DFT results

chalcopyrite lithium indium ditelluride [I-42d] | HSE | computed band gap: 2.3 eV [experiment: band gap = 1.46 eV (chalcopyrite)]
dimercury sulfate (Hg2SO4) [P2/c] | r2SCAN+D4 | lattice parameter a: 6.303 Å | lattice constant b: 4.411 Å | c lattice constant: 8.377 Å | interaxial angle β: 92.35 degrees [experiment: a = 6.277, b = 4.429, c = 8.36 Å (single crystal, 295 K, single-crystal X-ray diffraction, on the paper's own axes)]